Computed values

| Crystal | Space group | Case | Theory | Remark | Result | lab value |
|---|---|---|---|---|---|---|
| Mg2YAg | - | (110) film, about 7 Å thick | HSE06 | - | mean density of states in a window of roughly ±0.2 eV centred on E$_{F}$ 0.632 states/eV per atom | - |
| L21 NbRu$_{2}$Al | - | substitutional silicon on the aluminum site, substitution level 1/8 | PBEsol | - | mean density of states in a window of roughly ±0.4 eV centred on E$_{F}$ 0.248 states/eV per atom | - |
| ScRhNiZn | F-43m | neutral Sc-on-Zn antisite, 32-atom cell, from the pure elements | LDA | doubtful: it includes the strain energy of another functional's geometry | defect formation enthalpy ΔH$_{f}$ -0.58 eV | - |
| MnCr2O8 | P-3 | - | rVV10 | - | VRH shear modulus G 24.37 GPa; Young's modulus (Voigt–Reuss–Hill average) 57.32 GPa; elastic stiffness coefficient c$_{11}$ 81.25 GPa; elastic stiffness coefficient c$_{12}$ -7.59 GPa; elastic stiffness coefficient c$_{13}$ 21.95 GPa; elastic stiffness coefficient c$_{33}$ 35.12 GPa | - |
| MgCd$_{2}$Te$_{3}$ | Cc | substitutional gallium on the cadmium site (site 2 of 2), substitution level 1/12 | r2SCAN+rVV10+SOC | doubtful: it includes the strain energy of another functional's geometry | energy of substitution 1.25 eV | - |
| USiS | P4/nmm | (100) facet, d$_{slab}$ = 3.7 Å | r2SCAN | - | mean density of states in a window of roughly ±0.2 eV centred on E$_{F}$ 0.600 states/eV per atom; spin polarization P close to the Fermi level 70.67 %; maximum site-projected spin moment 2.461 μB | - |
| CoPdSi$_{4}$ | R-3m | neutral cobalt vacancy, 24-atom cell, μ$_{i}$ = μ$_{i}$(pure element) | r2SCAN | - | defect formation enthalpy ΔH$_{f}$ 2.94 eV | - |
| Hf$_{2}$ZrCoCu$_{2}$Al$_{3}$ | Amm2 | (010) facet, d$_{slab}$ = 22.3 Å | r2SCAN | - | surface energy σ 2.15 J m-2 | - |
| Ga$_{3}$PAsSb | Pm | - | HSE06 | - | calculated largest energy gap near the Fermi level 0.819 eV; calculated energy gap between occupied and unoccupied states 0.819 eV | - |
| AuAsO$_{3}$ | C2/m | neutral gold-on-arsenic antisite defect, 30-atom cell, μ$_{i}$ = μ$_{i}$(pure element) | HSE06 | doubtful: it includes the strain energy of another functional's geometry | defect formation enthalpy ΔH$_{f}$ 5.71 eV | - |
| Sr$_{4}$MgZn$_{3}$ | Pmm2 | substitutional hafnium on the strontium site (next to 2 Mg and 5 Zn), substitution level 1/16 | PBEsol | - | mean density of states in a window of roughly ±0.4 eV centred on E$_{F}$ 0.884 states/eV per atom | - |
| NaLiRu$_{2}$O$_{6}$ | C2 | - | N12 | - | mean atomic volume 11.1 A^3/atom | - |
| Sb2STe2 | R-3m | sheet, 2 layers | r2SCAN+D3(BJ) | - | hole conductivity effective mass (directional harmonic mean) 0.470 mₑ | - |
| VMo$_{2}$CrN$_{4}$ | P-6m2 | substitutional titanium on the molybdenum site, substitution level 1/8 | MGGAC | - | mean density of states in a window of roughly ±0.4 eV centred on E$_{F}$ 0.465 states/eV per atom | - |
| Ti$_{2}$TaSb | P4$_{2}$/mmc | substitutional hafnium on the tantalum site, substitution level 1/8 | r2SCAN | - | energy of substitution -0.11 eV | - |
| CsKNa$_{2}$Te$_{2}$ | P-3m1 | (10-10) facet, d$_{slab}$ = 4.6 Å | mBEEF | doubtful: it includes the strain energy of another functional's geometry | surface energy σ 0.46 J m-2 | - |
| Ta$_{2}$CoIrGe$_{2}$ | Pmc2$_{1}$ | - | OFR2 | - | mean density of states in a window of roughly ±0.4 eV centred on E$_{F}$ 0.434 states/eV per atom | - |
| Sc2Se3 | P21/m | (100) surface, 13.0 Å film | HSE06 | - | CBM depth below vacuum 5.31 eV | - |
| ZnAl2Se4 | I-42m | (101) surface, 9.7 Å film | LDA | - | CBM depth below vacuum 4.23 eV | - |
| Sc$_{3}$NO$_{3}$ | P2$_{1}$/m | (010) facet, d$_{slab}$ = 4.7 Å | HSE06 | - | surface energy σ 1.85 J m-2 | - |
| ZrS2Br2 | P-1 | sheet, 4 layers | HSE06+D3(BJ) | doubtful: the cell may not be fully relaxed | ionization potential (IP) 6.66 eV | - |
| Pb$_{2}$CdSeTe$_{2}$ | P-3m1 | neutral tellurium vacancy, 24-atom cell, μ$_{i}$ = μ$_{i}$(pure element) | r2SCAN+rVV10+SOC | doubtful: it includes the strain energy of another functional's geometry | defect formation enthalpy ΔH$_{f}$ 2.12 eV | - |
| BSe | P-3m1 | sheet, 1 layer | rVV10 | - | cleaving energy 0.34 J m-2 | - |
| Al$_{2}$Co$_{2}$Ni$_{2}$CuAg | Cmmm | - | HSE03 | doubtful | mixing energy relative to AlCoNiCu and AlCoNiAg in the Pmmm structure 8.275 meV atom⁻¹ | - |
| AcCoOsO$_{6}$ | P312 | - | r2SCAN+rVV10 | - | mean density of states in a window of roughly ±0.4 eV centred on E$_{F}$ 0.299 states/eV per atom; spin polarization P close to the Fermi level 97.45 %; maximum site-projected spin moment 1.126 μB | - |
| GdPdAl | P-62m | - | PBEsol | - | unit-cell edge length a 7.039 angstrom; length of lattice vector c 4.114 angstrom; calculated density 8.202 g/cm³; average nearest-neighbour interatomic distance 2.768 angstrom; minimum interatomic distance 2.641 angstrom | a = 7.2, c = 4.027 Å (295 K, XRD) |
| BaMnPF | P4/nmm | (100) surface, 7.9 Å film | HSE06 | - | magnetic moment per atom 1.15 μB per atom | - |
| BaCa$_{2}$ZnSe$_{4}$ | Cmcm | substitutional lutetium on the barium site, dopant: Lu, 25% | LDA+U | doubtful | total magnetic moment per cell 0.002 μB; maximum site-projected spin moment 0.000 μB | - |
| Y$_{6}$In$_{2}$O | Fm-3m | substitutional silicon on the indium site, substitution level 1/8 | HSE06 | - | mean density of states in a window of roughly ±0.4 eV centred on E$_{F}$ 0.776 states/eV per atom | - |
| Sc$_{5}$Si$_{2}$Te$_{2}$ | Cmce | - | r2SCAN | - | mean atomic volume 21.4 A^3/atom | - |
| Pt$_{6}$Ni$_{5}$Zn | Immm | (001) facet, d$_{slab}$ = 5.7 Å | r2SCAN | doubtful | E$_{vac}$ − E$_{F}$ 5.23 eV | - |
| Mn$_{2}$Pd$_{6}$Ag | C2/m | - | PET-OMat-S (machine-learned potential) | not the ground state; without LO-TO splitting | highest-frequency Γ mode without LO–TO splitting 196 1/cm | - |